{"formula": "ZrSi3O8", "sg": "P3", "xc": "DFT-PBEsol", "V/N [A^3/atom]": 18.6}
{"formula": "ScInN₂", "sg": "P4/mmm", "xc": "DFT-PBE", "V/N [A^3/atom]": 12.3}
{"formula": "TiMoN2", "sg": "P3m1", "case": "-1.2% biaxial strain in the (0001) plane", "xc": "PET-OMat-S (machine-learned potential)", "V/N [A^3/atom]": 9.8}
{"formula": "WMo2", "sg": "P-3m1", "case": "+2.4% uniaxial strain along [0001]", "xc": "DFT-r2SCAN", "V/N [A^3/atom]": 15.9}
{"formula": "ScGe2TaO6", "sg": "Fm-3m", "case": "at 4 GPa", "xc": "DFT-PBE", "V/N [A^3/atom]": 12.7}
{"formula": "YAu₂Tl", "sg": "Fm3̄m", "xc": "DFT-PBEsol", "V/N [A^3/atom]": 21.0}
{"formula": "NbSi₃C₂Ge₂", "sg": "P3m1", "xc": "MACE-MPA-0 (machine-learned potential)", "V/N [A^3/atom]": 14.5}
{"formula": "Fe3MnPtNi", "sg": "P4mm", "case": "-1.5% biaxial strain in the (001) plane", "xc": "DFT-PBEsol", "remark": "doubtful", "V/N [A^3/atom]": 11.4}
{"formula": "γ-titanium aluminide", "xc": "DFT-PBEsol", "V/N [A^3/atom]": 15.9}
{"formula": "wurtzite indium arsenide", "case": "at a pressure of 3 GPa", "measured": "InAs (F-43m) at ambient pressure: volume 27.79 Å³/atom (diffraction)", "xc": "DFT-PBEsol", "V/N [A^3/atom]": 26.8}
{"formula": "Ti₂CuAl", "sg": "Cmmm", "case": "at a pressure of 6 GPa", "xc": "DFT-PBEsol", "V/N [A^3/atom]": 14.1}
{"formula": "Co2Ni2SiGe3", "sg": "Pm", "xc": "DFT (LDA)", "V/N [A^3/atom]": 12.2}
{"formula": "TiTaSeTe3", "sg": "P3m1", "xc": "rev-vdW-DF2", "V/N [A^3/atom]": 25.9}
{"formula": "NbTiRu₂O₈", "sg": "P2/m", "xc": "PET-MAD-S 1.6 (machine-learned potential)", "V/N [A^3/atom]": 10.8}
{"formula": "Chevrel-phase Mo₆TlS₈", "xc": "vdW-DF-cx", "V/N [A^3/atom]": 18.7}
{"formula": "wurtzite indium antimonide", "measured": "InSb (F-43m): volume 33.98 Å³/atom (diffraction)", "xc": "revPBE+D3(BJ)", "V/N [A^3/atom]": 34.8}